DFT results

orthorhombic copper germanium selenide in Imm2, No. 44, +1% biaxial strain in the (010) plane, other dimensions held / PET-OMat-S (machine-learned potential) / softest optical mode frequency at q = 0 (negative if unstable): 55.17 cm⁻¹
TaRhFe in P63/mmc, No. 194 / HSE06 / atomic volume: 14 Å3/atom
Rb3Cd2Cl7 in I4/mmm / PBEsol+SOC (remark: doubtful: it includes the strain energy of another functional's geometry) / E_f: -1.6 eV per atom
H5NCl2 in Imm2, No. 44 / LDA (remark: without LO-TO splitting) / maximum zone-center phonon frequency (no LO-TO splitting): 3075 cm⁻¹
ordered CdS0.4Se0.4Te0.2 in R3m, No. 160 / r²SCAN / calculated minimum direct band gap: 0.349 eV
La2Si3 in Imm2, No. 44 / HISS+SOC / calculated bandgap: 0.0 eV
KLiS in P-6m2, No. 187 / BLYP / E_f: -1.3 eV per atom
HfZr2WN4 in Pmm2, No. 25 / SevenNet-0 (machine-learned potential) / atomic volume: 12 Å3/atom
AgNCO in P21/m, No. 11, +2% biaxial strain in the (001) plane, other dimensions held / LDA / strain energy: 1.609 meV atom⁻¹ / mean in-plane stress (negative in compression): 0.900 GPa
TiRh2NiB in P4/mmm, No. 123 / MACE-MPA-0 (machine-learned potential) / atomic volume: 13 Å3/atom
VPd2Pt in P4/mmm, No. 123, -0.8% biaxial strain in the (100) plane / PBEsol+DMFT / maximum dynamically screened moment of a d shell in the paramagnetic state: 1.436 Bohr magnetons / largest instantaneous d-shell magnetic moment: 2.281 Bohr magnetons / quasi-particle mass in units of the bare band mass: 2.236
Rb2HfBr6 in I4/m, No. 87 / PBEsol (remark: without LO-TO splitting) / maximum zone-center phonon frequency (no LO-TO splitting): 201 cm⁻¹
BaSrCu2Zn2 in P-3m1 / PBEsol / E_f: -0.1 eV per atom
CoTeI in Pmmn, +2.4% uniaxial strain along [100] / r2SCAN+rVV10 (remark: without LO-TO splitting) / maximum zone-center phonon frequency (no LO-TO splitting): 251 cm⁻¹
SrMg2Sb2O8 in R-3, No. 148 / PBEsol+D3(BJ) / calculated bandgap: 1.6 eV
Pb3Zn2S2Se3 in R3m, No. 160 / r²SCAN / ρ: 6.893 g/cm^3 / mean NN distance: 2.677 Å / cell length a: 4.039 Å / c: 53.88 Å / mean Zn-site bond distance (CN = 6): 2.806 Å
TaAu in P4/nmm, No. 129, +2.4% uniaxial strain along [100] / AM05 / electronic DOS in a window of about ±0.2 eV centered on the Fermi energy: 0.748 states/eV per atom / mean Fermi velocity ⟨v_F⟩: 5.176 10⁵ m/s
GaPSSe3 in P1, No. 1, +1% biaxial strain in the (001) plane / vdW-DF3-opt1 / calculated minimum direct band gap: 1.769 eV
CuPd2Sn in Fm-3m, No. 225, on the lattice of HfPd2Sn / HSE06 / calculated bandgap: 0.0 eV
VPd2Ni2 in C2/m, No. 12 / HSE06 (remark: without LO-TO splitting) / maximum zone-center phonon frequency (no LO-TO splitting): 248 cm⁻¹
ZrTi4Mn in P-1, No. 2 / r²SCAN / atomic volume: 17 Å3/atom
ordered Si0.125Ge0.875 in Pmm2, No. 25 / r²SCAN (remark: without LO-TO splitting) / maximum zone-center phonon frequency (no LO-TO splitting): 395 cm⁻¹
MgScPt in I4mm, No. 107 / r²SCAN (remark: without LO-TO splitting) / maximum zone-center phonon frequency (no LO-TO splitting): 335 cm⁻¹
TaRhAu2 in P4/mmm, No. 123, on the lattice of TaRhNi2 / PBEsol / calculated bandgap: 0.0 eV
full-Heusler Co2FeAl, -1.5% uniaxial strain along [111] / PBEsol / atomic volume: 11 Å3/atom
hexagonal close-packed iridium, +3.6% biaxial strain in the (11-20) plane / HSE06 / atomic volume: 15 Å3/atom; vs measured: unstrained Ir (Fm-3m): volume 14.15 Å³/atom (diffraction)
K2Li2TiSe4 in C2/m, No. 12 / PBEsol / softest optical mode frequency at q = 0 (negative if unstable): -167.5 cm⁻¹
Ba3Cr2S6 in I4/mmm, No. 139 / PBEsol+SOC / electronic DOS in a window of about ±0.4 eV centered on the Fermi energy: 0.353 states/eV per atom / highest spin moment of any atom: 2.783 Bohr magnetons / maximum on-site orbital magnetic moment (absolute value): 0.030 Bohr magnetons
ordered Hf0.5Ti0.5SeTe in Pm, No. 6, +1% biaxial strain in the (100) plane / vdW-DF-C09 / electronic DOS in a window of about ±0.2 eV centered on the Fermi energy: 0.315 states/eV per atom / strain energy: 1.467 meV atom⁻¹ / mean in-plane stress (negative in compression): 1.075 GPa
Li2SrTe2 in P-3m1 / PBEsol / bulk elastic modulus: 31 GPa
HfNbTi2C4 in P2/m, No. 10 / HSE06 / calculated bandgap: 0.0 eV
Eu3Mg2Cu2P4 in P-3m1 / HSE06 (remark: without LO-TO splitting) / maximum zone-center phonon frequency (no LO-TO splitting): 340 cm⁻¹